When tetragonal ordered CuTe0.5S0.5 [P-4m2, No. 115] is calculated with r²SCAN, the Cu–S nearest-neighbor distance is 2.23 Å and the Cu–Te nearest-neighbor distance is 2.55 Å. We ran r²SCAN on orthorhombic Au4Ca3Ga4 [Immm, No. 71] and found that its electronic DOS at the Fermi energy is 0.37 per eV per atom. When BaNb2O6 [Pbam] is calculated with GW (G0W0 from r2SCAN), the calculated band gap is 4.35 eV. Experimentally, BaNb2O6 (C2221) has a band gap of 3.84 eV (powder, diffuse reflectance). When cubic Rh6ScTa [Fm-3m, No. 225] is calculated with r²SCAN, the Sc–Rh nearest-neighbor distance is 2.74 Å and the Ta–Rh nearest-neighbor distance is 2.74 Å.